* double perovskite Ba2MgWO6 (Fm-3m), on the r2SCAN structure: B3LYP computed least direct gap 4.75 eV
* Ir-Sn compound IrSn2 (Fm-3m): revPBE volume 22.5 Å³ per atom [experimental value: volume 21.22 Å³/atom (diffraction)]
* RbTi2P3O12 (R-3c): optB86b-vdW bulk modulus 118 GPa [experimental value: bulk modulus 104 GPa (R-3c, single crystal, high-pressure single-crystal XRD)]
* C15 CaAl2 (Fd-3m): PBE0 lattice constant a 8.006 Å [experimental value: a = 8 Å (C15)]
* arsenic triiodide (AsI3) (R-3), structure relaxed with r2SCAN+rVV10: QSGW computed band gap 3.45 eV [experimental value: band gap 2.08 eV (293 K, indirect, optical absorption)]
* orthorhombic silicon phosphide: DFT-r2SCAN lattice constant a 3.521 Å, lattice constant b 20.527 Å, lattice constant c 14.486 Å [experimental value: a = 3.526, b = 20.563, c = 13.666 Å (293 K, diffraction, on the paper's own axes)]
* melonite (nickel ditelluride): rVV10 longitudinal speed of sound 3.35 km/s, transverse speed of sound 1.75 km/s, Debye temperature 194 K
* chalcopyrite copper gallium sulfide: optB88-vdW isotropic shear modulus 34.4 GPa, isotropic Young's modulus 89.8 GPa, isotropic Poisson's ratio 0.304, elastic constant C11 104 GPa, elastic constant C12 61.8 GPa, elastic constant C13 62.7 GPa